Simulation summary

According to r2SCAN meta-GGA, MgZr₃N (space group Pmmm) (P = 8 GPa) has a lattice constant a of 3.251 Å, a lattice constant b of 4.354 Å, a lattice constant c of 6.309 Å, a density of 5.802 g/cm³, a mean distance to the nearest neighbour of 2.391 Å and a shortest distance from Zr to its first shell of neighbours of 2.177 Å.

According to r2SCAN meta-GGA, ScIn₂N₃ (space group P3̄m1) (biaxially strained by -0.75% in the (0001) plane) has a lattice constant a of 3.251 Å, a lattice constant c of 7.955 Å, a density of 7.223 g/cm³, a mean distance to the nearest neighbour of 2.287 Å, a shortest distance from N to its first shell of neighbours of 2.256 Å and a longest distance from N to its first shell of neighbours of 2.321 Å.

According to r2SCAN meta-GGA, Ca₂HgF₆ (space group Immm) (biaxially strained by -2.4% in the (001) plane) has a lattice constant a of 3.773 Å, a lattice constant b of 5.354 Å, a lattice constant c of 11.94 Å, a density of 5.433 g/cm³, a mean distance to the nearest neighbour of 2.325 Å and a shortest distance from F to its first shell of neighbours of 2.315 Å.

At the r2SCAN meta-GGA level, La₂Fe₂O₃S₂ (space group I4/mmm) shows a lattice constant a of 4.028 Å, a lattice constant c of 18.01 Å, a density of 5.701 g/cm³ and a mean distance to the nearest neighbour of 2.303 Å. Experiment gives it a = 4.035, c = 17.824 Å (anti-Sr2MnO2Mn2Sb2 type, tetragonal, 1.8 K, neutron powder diffraction).

According to r2SCAN meta-GGA, TiNiGa (space group P6̄2m) has a lattice constant a of 6.738 Å, a lattice constant c of 3.118 Å, a density of 7.164 g/cm³, a mean distance to the nearest neighbour of 2.485 Å, a shortest distance from Ga to its first shell of neighbours of 2.408 Å and a longest distance from Ga to its first shell of neighbours of 2.477 Å. When it is measured, a = 6.798, c = 3.167 Å (diffraction).

At the r2SCAN meta-GGA level, Co2GaAl (space group P4/mmm) shows a lattice constant a of 2.837 Å, a lattice constant c of 5.654 Å, a density of 7.832 g/cm³ and a mean distance to the nearest neighbour of 2.454 Å.

At the r2SCAN meta-GGA level, AgInSe₂ (silver indium selenide) (space group R3̄m) (biaxially strained by +1.5% in the (112̄0) plane) shows a lattice constant a of 3.996 Å, a lattice constant c of 20.20 Å, a density of 6.883 g/cm³, a mean distance to the nearest neighbour of 2.795 Å, a shortest distance from Se to its first shell of neighbours of 2.765 Å and a longest distance from Se to its first shell of neighbours of 2.899 Å. Measurements on AgInSe2 (α-NaFeO2 type, R-3m) find a = 3.947, c = 19.884 Å (300 K, metastable high-pressure phase at 1 bar). Measurements on unstrained AgInSe2 (chalcopyrite, I-42d) find a density of 5.81 g/cm³ (X-ray).

According to HSE06 hybrid DFT, Na₂LiTaS₄ (space group P4̄2m) has a lattice constant a of 6.906 Å, a lattice constant c of 6.111 Å, a density of 2.063 g/cm³, a mean distance to the nearest neighbour of 2.447 Å, a shortest distance from Li to its first shell of neighbours of 2.504 Å and a longest distance from Li to its first shell of neighbours of 2.504 Å.

According to r2SCAN meta-GGA, Ta2Mo2CN3 (space group Pmm2) has a lattice constant a of 2.921 Å, a lattice constant b of 5.758 Å, a lattice constant c of 4.994 Å, a density of 12.01 g/cm³ and a mean distance to the nearest neighbour of 2.198 Å.

According to r2SCAN meta-GGA, Cd₈Se₅Te₃ (space group P3m1) has a lattice constant a of 4.452 Å, a lattice constant c of 29.07 Å, a density of 5.582 g/cm³ and a mean distance to the nearest neighbour of 2.697 Å.

According to r2SCAN meta-GGA, PtIr₂Cu₃ (space group P6̄m2) (biaxially strained by +1.5% in the (0001) plane) has a lattice constant a of 2.714 Å, a lattice constant c of 12.76 Å, a density of 15.71 g/cm³, a mean distance to the nearest neighbour of 2.634 Å, a shortest distance from Pt to its first shell of neighbours of 2.667 Å and a longest distance from Pt to its first shell of neighbours of 2.714 Å.

According to r2SCAN meta-GGA, In2GaNSb2 (space group P3m1) (-1.5% biaxial strain in the (11-20) plane) has a lattice constant a of 4.118 Å, a lattice constant c of 10.31 Å, a density of 6.023 g/cm³, a mean distance to the nearest neighbour of 2.398 Å, a shortest distance from Sb to its first shell of neighbours of 2.568 Å and a longest distance from Sb to its first shell of neighbours of 2.838 Å.

According to r2SCAN meta-GGA, Ga₄PAs₃ (space group Pmm2) has a lattice constant a of 3.969 Å, a lattice constant b of 7.938 Å, a lattice constant c of 5.609 Å, a density of 5.024 g/cm³ and a mean distance to the nearest neighbour of 2.409 Å.

According to r²SCAN+D3(BJ), AlSH (space group P1) has a lattice constant a of 3.556 Å, a lattice constant b of 3.556 Å, a density of 1.753 g/cm³, a mean distance to the nearest neighbour of 1.784 Å and a mean distance from S to its 3 nearest neighbours of 2.305 Å.

At the r2SCAN meta-GGA level, rock-salt MgSe (space group Fm-3m) (at 4.5 GPa) shows a lattice constant a of 5.357 Å, a density of 4.463 g/cm³, a mean distance to the nearest neighbour of 2.678 Å, a shortest distance from Se to its first shell of neighbours of 2.678 Å, a longest distance from Se to its first shell of neighbours of 2.678 Å and a change in volume of -5.769 %. When MgSe (rock salt, Fm-3m) at ambient pressure is measured, a = 5.462 Å and the density is 4.21 g/cm³.

According to r2SCAN meta-GGA, Be2ZnHgS4 (space group P-42m) (-1% biaxial strain in the (001) plane) has a lattice constant a of 5.146 Å, a lattice constant c of 5.452 Å, a density of 4.742 g/cm³, a mean distance to the nearest neighbour of 2.215 Å, a shortest distance from Zn to its first shell of neighbours of 2.346 Å and a longest distance from Zn to its first shell of neighbours of 2.346 Å.

According to r2SCAN meta-GGA, Na₃AsS₄ (sodium thioarsenate) (space group Pmn2₁) has a lattice constant a of 8.601 Å, a lattice constant b of 7.405 Å, a lattice constant c of 6.792 Å, a density of 2.089 g/cm³, a mean distance to the nearest neighbour of 2.372 Å and a mean distance from As to its 4 nearest neighbours of 2.171 Å.

According to r2SCAN meta-GGA, BaYIn₂ (space group P4/mmm) has a lattice constant a of 3.983 Å, a lattice constant c of 8.058 Å, a density of 5.920 g/cm³ and a mean distance to the nearest neighbour of 3.365 Å.

According to r2SCAN meta-GGA, WPt₂Cu (space group Cmmm) has a lattice constant a of 3.925 Å, a lattice constant b of 3.930 Å, a lattice constant c of 7.453 Å, a density of 18.42 g/cm³, a mean distance to the nearest neighbour of 2.690 Å and a mean distance from Cu to its 12 nearest neighbours of 2.709 Å.

At the r2SCAN meta-GGA level, TaPd₂ (space group Immm) (biaxially strained by +3.6% in the (001) plane) shows a lattice constant a of 2.977 Å, a lattice constant b of 3.979 Å, a lattice constant c of 8.215 Å, a density of 13.44 g/cm³, a mean distance to the nearest neighbour of 2.738 Å and a shortest distance from Ta to its first shell of neighbours of 2.738 Å. When TaPd2 (Immm) is measured, a = 2.896, b = 3.79, c = 8.397 Å (diffraction, on the paper's own axes).

According to HSE06 hybrid DFT, Bi₂O₂S (bismuth oxysulfide) (space group P3̄m1) has a lattice constant a of 3.953 Å, a lattice constant c of 6.768 Å, a density of 8.738 g/cm³, a mean distance to the nearest neighbour of 2.442 Å, a shortest distance from Bi to its first shell of neighbours of 2.313 Å and a longest distance from Bi to its first shell of neighbours of 2.382 Å.

At the HSE06 hybrid DFT level, Ba₂SH₂ (space group I4/mmm) shows a lattice constant a of 4.072 Å, a lattice constant c of 13.74 Å, a density of 4.499 g/cm³, a mean distance to the nearest neighbour of 2.771 Å and a mean distance from S to its 8 nearest neighbours of 3.393 Å.

At the HSE06 hybrid DFT level, beta-platinum dioxide (space group Pnnm) (uniaxial [001] strain of -3%) shows a lattice constant a of 4.582 Å, a lattice constant b of 4.532 Å, a lattice constant c of 3.029 Å, a density of 11.99 g/cm³, a mean distance to the nearest neighbour of 1.984 Å and a shortest distance from O to its first shell of neighbours of 1.984 Å. As measured, PtO2 (Pnnm) has a = 4.484, b = 4.539, c = 3.136 Å (experimental value quoted from Range et al. 1987, on the paper's own axes). As measured, unstrained PtO2 (P-3m1) has a density of 10.2 g/cm³.

At the HSE06 hybrid DFT level, YScO₄ (space group Cm) shows a lattice constant a of 6.681 Å, a lattice constant b of 3.543 Å, a lattice constant c of 5.943 Å, a density of 4.697 g/cm³, a mean distance to the nearest neighbour of 1.909 Å and a β of the conventional cell of 95.92 °.

According to r2SCAN meta-GGA, L11 PtCu (space group R3̄m) (P = 3 GPa) has a lattice constant a of 2.705 Å, a lattice constant c of 12.72 Å, a density of 15.99 g/cm³, a mean distance to the nearest neighbour of 2.633 Å, a shortest distance from Pt to its first shell of neighbours of 2.633 Å and a longest distance from Pt to its first shell of neighbours of 2.705 Å. Measurements on PtCu (L1_1 (rhombohedral, ordered), R-3m) at ambient pressure find a = 2.7, c = 12.9 Å. Measurements on PtCu (rhombohedral mineral, R-3m) at ambient pressure find a density of 15.63 g/cm³ (calculated from X-ray cell).

At the r2SCAN meta-GGA level, TaTiSi (space group I4/mmm) shows a lattice constant a of 3.610 Å, a lattice constant c of 14.31 Å, a density of 9.146 g/cm³, a mean distance to the nearest neighbour of 2.608 Å and a mean distance from Ti to its 8 nearest neighbours of 2.592 Å.

According to r2SCAN meta-GGA, SrCaSSe (space group R3m) has a lattice constant a of 4.236 Å, a lattice constant c of 20.79 Å, a density of 3.680 g/cm³ and a mean distance to the nearest neighbour of 2.956 Å.

According to HSE06 hybrid DFT, Na₄ZnAs₂ (space group R3̄m) (biaxially strained by -1.6% in the (0001) plane) has a lattice constant a of 5.026 Å, a lattice constant c of 25.43 Å, a density of 2.751 g/cm³, a mean distance to the nearest neighbour of 2.689 Å, a shortest distance from As to its first shell of neighbours of 2.301 Å and a longest distance from As to its first shell of neighbours of 2.301 Å.

According to r2SCAN meta-GGA, Sc₂Co₃Pt (space group R3̄m) has a lattice constant a of 4.804 Å, a lattice constant c of 13.26 Å, a density of 8.683 g/cm³ and a mean distance to the nearest neighbour of 2.583 Å.

At the HSE06 hybrid DFT level, CaCdO₂ (space group P4/mmm) shows a lattice constant a of 3.360 Å, a lattice constant c of 4.735 Å, a density of 5.732 g/cm³ and a mean distance to the nearest neighbour of 2.367 Å.

According to r2SCAN meta-GGA, LiNbO3-type ZnSnO3 (space group R3c) has a lattice constant a of 5.270 Å, a lattice constant c of 14.02 Å, a density of 6.857 g/cm³, a mean distance to the nearest neighbour of 2.002 Å, a shortest distance from Sn to its first shell of neighbours of 2.043 Å and a longest distance from Sn to its first shell of neighbours of 2.100 Å. In the lab, it shows a = 5.262, c = 14.003 Å (powder).

According to DFT (PBEsol), HgZn₄S₅ (space group I4̄) has a lattice constant a of 8.614 Å, a lattice constant c of 5.463 Å, a density of 5.100 g/cm³, a mean distance to the nearest neighbour of 2.342 Å and a mean distance from S to its 4 nearest neighbours of 2.364 Å.